Calculated properties

According to r2SCAN, V3Cr4 [R-3] (under 5 GPa) has a mean density of states in a window of roughly ±0.4 eV centred on E_F of 0.839 states/eV per atom.
At the r2SCAN level, CuMn2Se4 [C2/m] shows a Mn-site bond length averaged over the 6 nearest neighbours of 2.568 Å.
At the HISS level, Ni2PtAl3 [Cmmm] (lattice parameters set to Ru2PtAl3 values) shows a mean density of states in a window of roughly ±0.2 eV centred on E_F of 0.285 states/eV per atom.
At the PET-OMat-S (machine-learned potential) level, GaSb3P3As [Pm] shows a G_Hill of 18.08 GPa, a Young's modulus (Voigt–Reuss–Hill average) of 46.96 GPa, a ν_VRH of 0.299, a longitudinal acoustic velocity (polycrystalline average) of 3.446 km s⁻¹, a polycrystalline shear wave velocity of 1.847 km s⁻¹ and a Debye temperature (elastic) of 214.1 K.
At the PET-OMat-S (machine-learned potential) level, LaScAl2O6 [P-3m1] (+0.5% uniaxial strain along [11-20]) shows a total energy per atom referenced to zero strain of 0.110 meV/atom and a σ (uniaxial, tension positive) of 0.589 GPa.
According to r2SCAN, GaBiV2O8 [P-1] has a theoretical density of 6.016 g/cm3, a mean distance to the closest neighbouring atom of 1.814 Å, an a-axis lattice constant of 4.822 Å, a lattice parameter b of 5.950 Å, a c of 10.04 Å and a Bi-site bond length averaged over the 6 nearest neighbours of 2.371 Å.
At the MACE-MPA-0 (machine-learned potential) level, Y5OSe4 [I4/m] shows a stiffness matrix element C44 of 24.16 GPa, a ν_VRH of 0.277, a longitudinal acoustic velocity (polycrystalline average) of 4.573 km s⁻¹, a polycrystalline shear wave velocity of 2.541 km s⁻¹ and a Debye temperature (elastic) of 299.8 K.
At the r2SCAN level, UBi2O6 [P-3m1] (+0.5% biaxial strain in the (0001) plane) shows a V/N of 14.0 Å3/atom.
At the GFN1-xTB (tight binding) level, In2Ga3P5 [Cm] shows a Debye temperature (elastic) of 335.4 K.
According to HSE12, MgMnF6 [Fm-3m] (up-up-down-down magnetic structure) (remark: doubtful: the k-mesh, or the interpolation on it, may be too coarse) has an energy relative to the solution from a ferromagnetic initial guess of -1.922 meV per Mn atom.
At the PET-OMAD-S (machine-learned potential) level, PtTi [P213] shows a V/N of 15.6 Å3/atom. Experimentally, PtTi (Pm-3m) has a volume of 16.26 Å³/atom (diffraction).
At the PBEsol level, TiMoMn4 [F-43m] shows a mean density of states in a window of roughly ±0.2 eV centred on E_F of 1.595 states/eV per atom.
According to PBEsol, BeHgCdS3 [Imm2] has a formation energy from the elements of -0.55 eV/atom.
At the HSE06+D3 level, C26H10F2N4S2 [P-1] shows a calculated E_g^dir of 0.961 eV.
At the HSE06 level, ZrRuCoAl [F-43m] (remark: doubtful: the cell isn't fully relaxed) shows a calculated E_g^dir of 0.622 eV.
According to HSE06, AuCu2Li [I-4m2] ((110) in-plane biaxial strain of +2.4%) has a calculated E_gap of 0.00 eV.